## Ga$_5$Al(BO$_3$)$_6$ in P-1
G0W0 with the Bethe-Salpeter equation (from r2SCAN) results
calculated optical gap by G0W0 and the Bethe-Salpeter equation: 7.04 eV

## Li$_2$RuO$_4$ in Pc
DFT (r2SCAN) results
calculated band gap: 1.3 eV

## FeSbTe in P2$_1$/c
DFT (r2SCAN) results
energy of formation: 0.0 eV/atom

## Fe$_2$N (diiron nitride) in P-1
DFT (r2SCAN) results
density: 6.81 g/cm³
cohesive energy: 4.73 eV/atom
states at Fermi level: 0.472 per eV per atom
measured: Fe2N (phase not stated): density 7.08 g/cm³ (X-ray density)

## LuVGe in I4/mmm
DFT (r2SCAN) results
largest atomic moment: 0.13 μB
magnetisation: 0.10 T
size of the spin polarisation at Fermi level: 1 %

## NaLi3Mg(CO3)3 in Pm
hybrid DFT (HSE06) results
density: 2.21 g/cm³
energy above competing phases: 39 meV/atom

## YPt2Ge2 in P4/nmm
DFT (r2SCAN) results
shear modulus: 21 GPa
Young's modulus: 59 GPa

## (101)-oriented Mn$_6$Zn$_2$N surface in I4/mmm
DFT (r2SCAN) results
work function: 4.6 eV

## Sr$_2$VO$_3$Cl in Pmmn
r2SCAN+U+rVV10 results
volume: 16 Å³/atom

## D022 vanadium trialuminide
DFT (PBE) results
energy of formation: -0.3 eV/atom
measured: formation enthalpy -111 kJ/mol (at 298 K, by calorimetry)

## LiV$_2$O$_5$ in P2$_1$/m
r2SCAN+U results
largest atomic moment: 0.62 μB
magnetisation: 0.00 T
lead of parallel spins over the best other order: -27 meV per magnetic atom

## BaSrZr$_2$O$_3$N$_2$ in P4/nmm
DFT (r2SCAN) results
density: 5.59 g/cm³
cohesive energy: 6.39 eV/atom

## GdScB4 in P6/mmm
DFT (r2SCAN) results
density: 6.06 g/cm³
cohesive energy: 6.17 eV/atom
states at Fermi level: 0.31 per eV per atom

## ZnIn2Te4 in I-42m
r2SCAN+rVV10 results
net moment: 0.0 μB/atom

## CdSn$_2$Cl$_6$ in Amm2
the learned potential PET-MAD, at its own relaxed structure and not DFT's results
volume, as a learned potential alone relaxes it: 26.29 Å³ per atom
formation energy, as a learned potential alone relaxes it: -1.172 eV per atom
energy above rivals, as a learned potential alone relaxes it: 53 meV per atom

## BaLa$_2$O$_4$ in I-42d
hybrid DFT (HSE06) results
calculated band gap: 4.9 eV

## AuIn$_3$Bi in P4/nmm
DFT (r2SCAN) results
net moment: 0.0 μB/atom

## Ba$_{12}$Cr$_{10}$O$_{25}$(BO$_3$)$_2$ in P-6m2
r2SCAN+U results
density: 5.57 g/cm³
energy above competing phases: 85 meV/atom
states at Fermi level: 0.21 per eV per atom

## Li$_3$GeBO$_5$ in P2$_1$
DFT (PBE) results
net moment: 0.0 μB/atom

## ScNi2Sb in Fm-3m
DFT (r2SCAN) results
net moment: 0.0 μB/atom

## H$_3$B$_7$O$_9$ in P1
DFT (PBE) results
energy of formation: -1.9 eV/atom

## double perovskite cesium silver indium bromide
HSEsol results
energy of formation: -1.3 eV/atom

## Li$_2$PdTl in F-43m
DFT (r2SCAN) results
net moment: 0.0 μB/atom

## Sc$_3$AsSe$_3$ in Pm-3m
hybrid DFT (HSE06) results
calculated band gap: 0.2 eV